Within DFT (PBE), Cu$_{2}$InGaO$_{4}$ (copper indium gallium oxide) (P-3m1, No. 164) (biaxially strained by +1.6% in the (10-10) plane) (remark: without LO-TO splitting) is found to have a top zone-centre optical mode of 657 cm^-1.

Within DFT-LDA, a sheet of HfZrSe4 (+3% uniaxial strain along a shortest lattice vector, other dimensions held) (remark: without LO-TO splitting) is found to have a top zone-centre optical mode of 239 cm^-1.

Within r2SCAN+D3(BJ), BN (F-43m) (remark: without LO-TO splitting) is found to have a top zone-centre optical mode of 1052 cm^-1. In experiments on BN (F-43m), the highest zone-centre phonon is 1054 cm⁻¹.

Within PET-OMAD-S (machine-learned potential), LuRe$_{6}$Sn$_{6}$ intermetallic (P6/mmm, No. 191) (remark: without LO-TO splitting) is found to have a top zone-centre optical mode of 228 cm^-1.

KScHf$_{2}$O$_{6}$ (potassium scandium hafnium oxide) (Amm2, No. 38) was studied in SevenNet-0 (machine-learned potential) (remark: without LO-TO splitting), where its top zone-centre optical mode equals 787 cm^-1.

Na$_{2}$SeO (P6$_{3}$mc, No. 186) was studied in SevenNet-l3i5 (machine-learned potential) (remark: without LO-TO splitting), where its top zone-centre optical mode equals 568 cm^-1.

zirconium nickel tin half-Heusler was studied in PET-MAD-S 1.6 (machine-learned potential) (remark: without LO-TO splitting), where its top zone-centre optical mode equals 220 cm^-1.

Within DFT (PBE), AlB2-type HfB2 (P6/mmm) (remark: without LO-TO splitting) is found to have a top zone-centre optical mode of 800 cm^-1.

rock-salt cesium chloride (at 3 GPa) was studied in PBE+D3(BJ) (remark: without LO-TO splitting), where its top zone-centre optical mode equals 136 cm^-1. In experiments on CsCl (Pm-3m), the highest zone-centre phonon is 101 cm⁻¹ (film, far-infrared transmission).

Within PBEsol+D3(BJ), cubic aluminum phosphide (under biaxial strain of +1.6% in the (001) plane, other dimensions fixed) (remark: without LO-TO splitting) is found to have a top zone-centre optical mode of 431 cm^-1. Measurements on unstrained AlP (F-43m) find a zone-centre TO phonon of 54.6 meV (300 K).

Within PET-OMat-S (machine-learned potential), AgGaSi (F-43m) (remark: without LO-TO splitting) is found to have a top zone-centre optical mode of 206 cm^-1.

ZrTe$_{2}$ (zirconium ditelluride) (P-3m1, No. 164) (biaxially strained by +1% in the (0001) plane) was studied in PBE+D3(BJ) (remark: without LO-TO splitting), where its top zone-centre optical mode equals 221 cm^-1.

Within MACE-MPA-0 (machine-learned potential), TiSiO4 (P321) (remark: without LO-TO splitting) is found to have a top zone-centre optical mode of 1123 cm^-1.

PdCoSi (palladium cobalt silicide) (Amm2, No. 38) was studied in PET-OMat-S (machine-learned potential) (remark: without LO-TO splitting), where its top zone-centre optical mode equals 426 cm^-1.

ScPb$_{2}$NbO$_{6}$ (scandium lead niobium oxide) (Amm2, No. 38) (biaxially strained by +1% in the (001) plane) was studied in DFT (PBEsol) (remark: without LO-TO splitting), where its top zone-centre optical mode equals 712 cm^-1.

Within GFN1-xTB (tight binding), wurtzite gallium nitride (under uniaxial strain of +1% in the [11-20] direction) (remark: without LO-TO splitting) is found to have a top zone-centre optical mode of 460 cm^-1. In the lab, unstrained GaN (P63mc) shows a highest zone-centre phonon of 692 cm⁻¹ (300 K, inelastic x-ray scattering).